We ran rVV10 on Zn₂Al₂S₂Se₃ (space group No. 164) and found that its V/N is 22.0 Å³ per atom.

We ran r2SCAN on Ti₂W₃C₂N₃ (space group No. 187) and found that its V/N is 10.2 Å³ per atom.

We ran PBEsol on YVO4 (space group I41/amd) (at 6 GPa) and found that its V/N is 12.6 Å³ per atom. Experimentally, YVO4 (I41/amd) at ambient pressure has a volume of 13.28 Å³/atom (diffraction).

We ran BEEF-vdW on PbCdSn₂Se₄ (space group No. 10) (ε_biax = -0.8% in the (001) plane) and found that its V/N is 28.0 Å³ per atom.

We ran r2SCAN-L on Co₂AuCu (space group No. 123) and found that its V/N is 13.0 Å³ per atom.

When RbCu₃SSe (space group No. 156) is calculated with PBEsol, the V/N is 25.2 Å³ per atom.

When NaLiSeO₄ (space group No. 82) is calculated with SCAN0, the V/N is 14.4 Å³ per atom.

When Cd₅OTe₄ (space group No. 119) is calculated with r2SCAN, the V/N is 30.0 Å³ per atom.

When YAu₂Sn (space group No. 139) is calculated with HSE06, the V/N is 21.4 Å³ per atom.

We ran rVV10 on HfZrS3Te (space group P3m1) and found that its V/N is 24.9 Å³ per atom.

We ran r2SCAN on CuSi (space group Immm) (at 7.5 GPa) and found that its V/N is 13.1 Å³ per atom.

We ran PET-MAD-S 1.6 (machine-learned potential) on InAlPSb (space group No. 25) and found that its V/N is 27.2 Å³ per atom.

We ran AM05 on Ba₃In₂Zn (space group No. 123) and found that its V/N is 34.7 Å³ per atom.

We ran HSE06 on SrCaZnGa (space group No. 216) and found that its V/N is 27.5 Å³ per atom.

We ran rigid-ion Morse (force field) on SrSiO₃ (space group No. 221) and found that its V/N is 10.5 Å³ per atom. When SrSiO3 (C2/c) is measured, the volume is 14.87 Å³/atom (293 K, diffraction).

We ran PBEsol on spinel MgIn₂Se₄ and found that its V/N is 25.7 Å³ per atom.

When Hf₃TiBi₂P₂ (space group No. 156) is calculated with rev-vdW-DF2, the V/N is 20.8 Å³ per atom.

We ran HSE06+D3(BJ) on monoclinic NbTe2 (space group C2/m) and found that its V/N is 23.8 Å³ per atom. When NbTe2 (C2/m) is measured, the volume is 26.20 Å³/atom (diffraction).

We ran r2SCAN on LiYS₂ (space group No. 141) and found that its V/N is 20.6 Å³ per atom.

We ran r2SCAN on Co₂GaAl (space group No. 225) and found that its V/N is 11.4 Å³ per atom.

When NbGeSe (space group No. 129) is calculated with HSE06+D3(BJ) (remark: doubtful: the cells may differ in a second way, such as a distortion that only some of them made, so their differences needn't come from the stated change), the V/N is 16.7 Å³ per atom.

We ran LDA on In₂GaAlSe₄ (space group No. 5) and found that its V/N is 25.7 Å³ per atom.

When Mo6AlSi (space group Pm-3) is calculated with TPSS, the V/N is 14.9 Å³ per atom.

We ran MS-B86bl on ScNaTe₂ (space group No. 113) and found that its V/N is 29.8 Å³ per atom.